Q: What does WC give for a Sn$_5$GeSe$_6$(010) slab in C2/m (slab thickness = 6.2 Å)?
A: The electron work function is 4.19 eV.

Q: What does r2SCAN+rVV10 give for the (10-10) surface of Sc4Pd2AgIn in R-3m (5.5 Å film)?
A: The electron work function is 3.57 eV.

Task: estimate the DFT (LDA) result for the point defect $\mathrm{H_{O}}$ (4-fold site) in ZrO$_2$ (zirconium oxide) in Pca2$_1$ (x_H = 6.25%) (remark: doubtful: the moment doesn't fit the electron count, so bands are partly filled on this k-mesh).
Answer: cell spin magnetic moment 0.589 μB and largest local spin magnetic moment μ$_{spin}$ 0.090 μB

Task: estimate the hybrid DFT (HSE06) result for a (11$\bar{2}$0) slab of UBi$_2$O$_6$ (uranium bismuth oxide) in P$\bar{3}$m1 (slab thickness = 7.7 Å).
Answer: E$_{vac}$ − E$_{VBM}$ 6.00 eV

Task: estimate the MACE-MPA-0 (machine-learned potential) result for the point defect $\mathrm{Pt_{Au}}$ (site 2 of 3) in intermetallic YPd$_4$Au$_3$ in Pmma (1-in-12 replacement).
Answer: substitutional energy 0.02 eV

Q: What does hybrid DFT (HSE06) give for a (311) slab of CaF$_2$ (calcium fluoride) in Fm$\bar{3}$m (slab thickness = 21.2 Å)?
A: The average nearest-neighbor distance is 2.293 Å, the slab thickness d between the centres of the outermost atoms is 20.48 Å and the minimum interatomic distance is 2.107 Å.

Q: What does DFT (r2SCAN) give for the point defect $\mathrm{V_{P}}^{0}$ in In$_2$Al$_2$PSb$_3$ in P$\bar{4}$m2 (supercell size: 32 atoms, reference: pure elements)?
A: The defect formation energy is 2.64 eV.

Q: What does DFT-PBEsol give for a (11$\bar{2}$0) slab of Ti$_3$VAl$_2$N$_2$ (titanium vanadium aluminum nitride) in P3m1 (slab thickness = 7.3 Å)?
A: The near-Fermi-level density of states (DOS, window half-width ≈ 0.2 eV) is 0.641 states/eV per atom.

Task: estimate the PBEsol+D3 result for the (110) surface of NaAuC2 in P4/mmm (5.3 Å film).
Answer: calculated band-gap energy 2.36 eV

Q: What does GW (G0W0@r2SCAN) give for Hg$_3$Te$_2$Cl$_2$ in I2$_1$3?
A: The calculated maximum gap around the Fermi energy is 3.131 eV and the calculated gap between the highest occupied and lowest unoccupied levels is 3.131 eV.
When Hg3Te2Cl2 (I213) is measured, the band gap is 2.63 eV (295 K, absorption edge).

Q: What does hybrid DFT (HSE06) give for Rb$_2$MgCrH$_6$ (rubidium magnesium chromium hydride) in P$\bar{3}$m1?
A: The bulk modulus is 20 GPa.

Task: estimate the DFT (r2SCAN) result for the point defect $\mathrm{Ni_{Co}}^{0}$ in intermetallic FeCo$_2$PtNi$_4$ in P4mm (supercell size: 32 atoms, reference: pure elements).
Answer: defect formation energy -0.01 eV

Q: What does DFT (LDA) give for the point defect $\mathrm{Cr_{Mn}}$ in Ag$_4$Mn$_3$Te$_8$ (silver manganese telluride) in R$\bar{3}$m (1-in-6 replacement) (remark: doubtful: it includes the strain energy of another functional's geometry)?
A: The substitutional energy is 1.25 eV.

Q: What does HISS give for the (100) surface of Cd2HgTe3 in Pmn21 (9.2 Å film)?
A: The calculated band-gap energy is 2.08 eV.

Q: What does r2SCAN+rVV10 give for Co substituting for Mg in ilmenite-type MgGeO3 in R-3 (1 in 8)?
A: The cell spin magnetic moment is 3 μB and the largest local spin magnetic moment μ$_{spin}$ is 2.605 μB.

Q: What does hybrid DFT (HSE06) give for the point defect $\mathrm{Mg_{Zn}}^{0}$ (8-fold site) in intermetallic BaMg$_6$Zn$_4$ in P$\bar{6}$m2 (33 atoms/cell)?
A: The near-Fermi-level density of states (DOS, window half-width ≈ 0.4 eV) is 0.348 states/eV per atom.

Task: estimate the optB88-vdW result for Ta$_2$PdS$_6$ (tantalum palladium sulfide) in C2/m (remark: doubtful: it includes the strain energy of another functional's geometry).
Answer: E$_f$ -1.02 eV/atom

Q: What does DFT (r2SCAN) give for an intermetallic CoNi(100) slab in Pnma (slab thickness = 8.5 Å)?
A: The average nearest-neighbor distance is 2.402 Å, the slab thickness d between the centres of the outermost atoms is 6.811 Å and the minimum interatomic distance is 2.380 Å.

Q: What does DFT (r2SCAN) give for the (110) surface of Pt3Sb2 in Ibam (11.1 Å film)?
A: The average nearest-neighbor distance is 2.595 Å, the slab thickness d between the centres of the outermost atoms is 10.13 Å and the minimum interatomic distance is 2.541 Å.

Q: What does r2SCAN+D3(BJ) give for the point defect $\mathrm{V_{O}}^{0}$ (next to 2 La and 2 Lu) in La$_4$YLuO$_9$ (lanthanum yttrium lutetium oxide) in Cm (supercell size: 30 atoms, reference: pure elements)?
A: The defect formation energy is 7.00 eV.

Q: What does hybrid DFT (HSE06) give for the point defect $\mathrm{In_{Co}}^{0}$ in intermetallic Sc$_3$CoIn$_2$ in P4/mmm (supercell size: 24 atoms, reference: pure elements) (remark: doubtful: it includes the strain energy of another functional's geometry)?
A: The defect formation energy is 1.06 eV.

Q: What does PET-OMAD-S (machine-learned potential) give for a (100) slab of TaRu$_2$Ge (tantalum ruthenium germanide) in I4/mmm (slab thickness = 4.1 Å)?
A: The specific surface energy is 2.18 J/m^2.

Task: estimate the DFT (r2SCAN) result for the point defect $\mathrm{V_{Ga}}^{0}$ (next to 10 Ga, 1 Sr and 3 Zn) in intermetallic SrZn$_3$Ga$_9$ in P$\bar{1}$ (26 atoms/cell).
Answer: near-Fermi-level density of states (DOS, window half-width ≈ 0.4 eV) 0.334 states/eV per atom

Q: What does DFT-PBEsol give for Sr8RhAu2 in C2/m?
A: The E$_f$ is -0.35 eV/atom.